Crystal; Space group; System; Functional; Remark; ω_max(Γ) [cm⁻¹]; lab value
tetragonal CdHgZn2Se4; P-42m, No. 111; shear strain of +4.5% between the [110] and [001] directions; HSE06; without LO-TO splitting; 199; -
trigonal AlAu2Cu9; P-3m1, No. 164; -; r²SCAN; without LO-TO splitting; 300; -
Hf3CuZn2; P4/mmm; -; HSE06; without LO-TO splitting; 172; -
tetragonal Pt3Pd; I4/mmm, No. 139; (001) plane strained biaxially by -1.5%; r²SCAN; without LO-TO splitting; 201; -
tetragonal HfMoN; P4/nmm, No. 129; -; PET-MAD-S 1.6 (machine-learned potential); without LO-TO splitting; 592; -
tetragonal AuZn2AlTe4; I-42m, No. 121; -; PET-OMat-S (machine-learned potential); without LO-TO splitting; 299; -
GaAl3N3As; P3m1; -; r2SCAN+rVV10; without LO-TO splitting; 813; -
hexagonal La2PdCuGe2; P-6m2, No. 187; -; HSE06; without LO-TO splitting; 219; -
tetragonal Lu3AgGa2; P4/mmm, No. 123; -; HSE06; without LO-TO splitting; 151; -
tetragonal Cs2SnCl5I; I4mm, No. 107; -; r2SCAN+D3(BJ); without LO-TO splitting; 296; -
Ni2RhAl; P4/mmm; -; PBEsol; without LO-TO splitting; 338; -
CsGeSbI6; P312; at 1 GPa; HSE06; without LO-TO splitting; 168; -
cubic Zr3Rh; Pm-3n, No. 223; -; SevenNet-0 (machine-learned potential); without LO-TO splitting; 155; -
trigonal In3PSb2; P3m1, No. 156; -; PBEsol; without LO-TO splitting; 292; -
orthorhombic Ge2Sn4SiC; Amm2, No. 38; uniaxial ε_[100] = +1.6%, ε⊥ = 0; PBEsol; without LO-TO splitting; 489; -
monoclinic In8P3As4Sb; Pm, No. 6; -; PET-OMAD-S (machine-learned potential); without LO-TO splitting; 314; -
MgMo2O4; Fd-3m; at 6 GPa; PBEsol; without LO-TO splitting; 780; -
epsilon-Ag3Sn; Pmmn; +0.75% uniaxial strain along [010]; HSE06; without LO-TO splitting; 155; -
orthorhombic HfTaAl2; Cmmm, No. 65; -; PBEsol; without LO-TO splitting; 323; -
rhombohedral TaSe2; R-3m, No. 166; shear strain of +1.12% between the [1-100] and [11-20] directions; HSE06+D3(BJ); without LO-TO splitting; 290; -
MnP-type NiSi; Pnma; +2% biaxial strain in the (100) plane, other dimensions held; HSE06; without LO-TO splitting; 394; NiSi (Pnma): highest zone-centre phonon 398 cm⁻¹ (film, Raman scattering at room temperature)
CrB-type VB; -; -0.8% axial strain in the [010] direction; r²SCAN; without LO-TO splitting; 791; -
monoclinic Na4H4TeSSe2; Cm, No. 8; -; r²SCAN; without LO-TO splitting; 2590; -
cubic Zr3FeO; Pm-3m, No. 221; using the Zr3TiO cell parameters; PET-OMat-S (machine-learned potential); without LO-TO splitting; 490; -